DFT results

At the PBE level, a sheet of ordered W0.5Mo0.5S2 (+1% uniaxial strain in its plane, at right angles to a shortest lattice vector) shows an energy relative to the unstrained structure of 1.244 meV/atom and a uniaxial stress as force per unit width (positive for tension) of 1.304 N/m. At the HSE06 level, ordered MoS1.5Te0.5 in P3m1 shows a calculated lowest direct bandgap of 1.148 eV. At the r2SCAN level, RhCo in R-3m shows a volumetric mass density of 10.69 g/cm³, a mean nearest-neighbour distance of 2.588 Å, a length of lattice vector a of 2.632 Å, a lattice parameter c of 12.57 Å and a mean Rh-site bond distance (CN = 12) of 2.610 Å. According to rVV10, ordered ZnS0.5Se0.5 in P3m1 has a CBM effective mass of 0.12 m₀. At the PBE level, chalcopyrite magnesium silicon arsenide shows a CBM effective mass of 0.36 m₀. At the PET-MAD-S 1.6 (machine-learned potential) level, CsKPtCl3Br3 in R3m (on the lattice of CsRbPtCl3Br3) shows a Hill shear modulus of 5.79 GPa, a VRH Young's modulus of 14.67 GPa, a C11 of 18.26 GPa, a C12 of 6.11 GPa, a C13 of 6.33 GPa and a C33 of 20.70 GPa. At the GFN1-xTB (tight binding) level, 6H-silicon carbide (+2% biaxial strain in the (0001) plane) shows a CBM effective mass of 0.62 m₀. Measurements on unstrained SiC (6H, P63mc) find an electron mass of 0.69 m_e. At the PBEsol level, SnSe2 (tin diselenide) in P4_2/mnm (remark: without LO-TO splitting) shows an ω_max(Γ) of 203 1/cm. According to PW91, cubic perovskite lead titanate has an atomic volume of 12.5 Å³ per atom. In the lab, PbTiO3 (P4mm) shows a volume of 12.66 Å³/atom (90 K, diffraction). According to rev-vdW-DF2, ordered Sn0.5Ge0.5S in P2_1/m (on the lattice of SnGeSe2) (remark: doubtful) has a CBM effective mass of 0.34 m₀. At the HSEsol level, HfWTi2O8 in Cmmm (-2% uniaxial strain along [100]) shows a maximum local spin moment of 0.570 μ_B. According to PBEsol, AgCrO2 (silver chromite) in R-3m (on the lattice of NaCrO2) has a mean nearest-neighbour distance of 2.077 Å and a mean Ag-site bond distance (CN = 6) of 2.410 Å. According to PET-OMat-S (machine-learned potential), Zr4Mo2BN in P-3m1 has an E_form of -0.32 eV/atom. At the PBE level, Li2PdH4 in I4/mmm (+1.5% biaxial strain in the (001) plane) shows a strain along the (001) plane normal of -0.277 %. According to Stillinger-Weber (force field), wurtzite CdTe in P63mc (-1% biaxial strain in the (0001) plane) has an atomic volume of 34.0 Å³ per atom. Experimentally, unstrained CdTe (F-43m) has a volume of 34.01 Å³/atom (diffraction). According to PET-OMat-S (machine-learned potential), ThCr2Si2 in I4/mmm (+2% biaxial strain in the (001) plane) has an energy relative to the unstrained structure of 5.701 meV/atom and a direction-averaged in-plane stress σ_ip (positive for tension) of 2.570 GPa.